Simulation summary

| Compound | Space group | Case | experiment | Method | Remark | Result |
|---|---|---|---|---|---|---|
| C₈H₇BrO₂ | P-1 | at 4 GPa | - | HSE06+D3(BJ) | doubtful: the cell isn't fully relaxed | electron effective mass 5.43 m₀ |
| Ag₄AlGa₃Se₈ | C2 | - | - | PBEsol | - | computed Eg (direct) 0.420 eV |
| wolframite-type nickel tungstate | - | (010) plane strained biaxially by +1% | unstrained NiWO4 (P2/c): ordered moment 2.25 μB (single crystal, for Ni, single-crystal neutron diffraction) | PBEsol | - | highest spin magnetic moment among all atomic sites 1.511 Bohr magnetons; median optical excitation energy 3.666 eV; energy relative to the unstrained structure 1.648 meV/atom; mean in-plane stress (negative in compression) 2.794 GPa |
| Cu₄Al | R-3m | +1.8% shear deformation between [0001] and [11-20] | - | EAM (force field) | - | energy relative to the unstrained structure 0.622 meV/atom; shear component of the stress tensor 0.894 GPa |
| AuInGeSe₂S₂ | C2 | uniaxial [100] strain of -0.8% | - | LDA | - | electron effective mass 0.11 m₀ |
| Ti3Sb | Pm-3n | -0.8% biaxial strain in the (001) plane | - | r2SCAN | - | theoretical density 6.307 g/cm3; avg. NN distance rNN 2.662 Å; minimum distance from Ti to its nearest neighbors 2.569 Å; d_max from Ti to its first coordination shell 3.198 Å; (001) out-of-plane strain 0.576 % |
| La₂TaN₃O | Immm | - | - | BEEF-vdW | - | atomic volume 15.1 Å³ per atom |
| Ga₂Se₂Te | I4₁md | (001) plane strained biaxially by +0.75% | - | r2SCAN | doubtful | directionally averaged hole effective mass (harmonic mean) 0.502 m₀ |
| SrAuGe₂ | Cmcm | (001) plane strained biaxially by -1% | - | r2SCAN | - | unit-cell parameter a 4.542 Å; cell length b 18.32 Å; lattice parameter c 4.394 Å; theoretical density 7.810 g/cm3; avg. NN distance rNN 2.767 Å; minimum distance from Ge to its nearest neighbors 2.527 Å |
| In₂SbAs | P-4m2 | uniaxial [110] strain of +0.5% | - | LDA | - | energy relative to the unstrained structure 0.061 meV/atom; uniaxial tensile stress (negative in compression) 0.166 GPa |
| tin dioxide (SnO₂) | Fd-3m | uniaxial [110] strain of -1.2% | - | SevenNet-0 (machine-learned potential) | - | energy relative to the unstrained structure 0.828 meV/atom; uniaxial tensile stress (negative in compression) -1.434 GPa |
| B₄P₃As | P3m1 | - | - | PET-OMat-S (machine-learned potential) | - | bulk modulus 149 GPa |
| krypton (Kr) | Fm-3m | - | Kr (solid, Fm-3m): band gap 11.6 eV (single crystal) | HSE06+D3 | - | computed band gap 8.65 eV |
| Ba₂Mg₄GaSn₃ | P-4m2 | uniaxial [001] strain of +1.5% | - | PBEsol | - | DOS within ~0.2 eV of EF 0.361 states/eV per atom; energy relative to the unstrained structure 0.799 meV/atom; uniaxial tensile stress (negative in compression) 0.808 GPa |
| SrCd2N2 | P-3m1 | - | - | PET-MAD-S 1.6 (machine-learned potential) | without LO-TO splitting | top zone-centre optical mode 363 cm^-1 |
| BaNb₆O₁₆ | Amm2 | - | - | MACE-MPA-0 (machine-learned potential) | - | ΔEf -2.78 eV per atom |
| Hf₂VS₂Se₄ | P-3m1 | uniaxial ε_[0001] = +1.6%, ε⊥ = 0 | - | r2SCAN+D3(BJ) | - | total magnetic moment per atom 0.12 μ_B/atom |
| C₈H₆Se₂ | P2₁/c | - | - | LDA | - | directionally averaged hole effective mass (harmonic mean) 2.107 m₀ |
| sulfur (S) | Cmcm | at 6 GPa | S (Fddd) at ambient pressure: volume 25.76 Å³/atom (298 K, diffraction) | PET-MAD-S 1.6+D3(BJ) (machine-learned potential) | - | atomic volume 19.5 Å³ per atom |
| Al2GeO2 | I4/mmm | - | - | BLYP | - | DOS within ~0.2 eV of EF 0.274 states/eV per atom |
| HfPdSb | P-62m | (0001) plane strained biaxially by -0.5% | - | HSE06 | - | DOS within ~0.2 eV of EF 0.645 states/eV per atom |
| Ba3Mg4Zn2Sb6 | P31m | -2.4% uniaxial strain along [11-20] | - | PBEsol | - | electron effective mass 0.29 m₀ |
| Ta₂Co₂AlBi | I-42d | - | - | r2SCAN | - | electron effective mass 0.97 m₀ |
| FeCo₃Si₂ | Cm | Cm ordering, 38% unlike pairs | - | PBEsol | - | DOS within ~0.4 eV of EF 0.858 states/eV per atom; spin polarization near the Fermi level -29.32 %; highest spin magnetic moment among all atomic sites 2.553 Bohr magnetons; E − E(C2/m order, 47% unlike pairs) 8.618 meV/atom |